[r2SCAN+rVV10] Cu3Au-type PdCu₃: average volume per atom = 12 Å³/atom [lab value: volume 12.56 Å³/atom (diffraction)]
[GGA-PBEsol] CoNiCu in I4mm, -2% biaxial strain in the (100) plane: lattice constant c = 10.37 Å, density = 9.602 g/cm^3, average nearest-neighbor distance ⟨dNN⟩ = 2.397 Å, min. Co–1NN distance = 2.387 Å, longest Co bond length in the first coordination shell = 2.503 Å, strain along the (100) plane normal = 1.584 %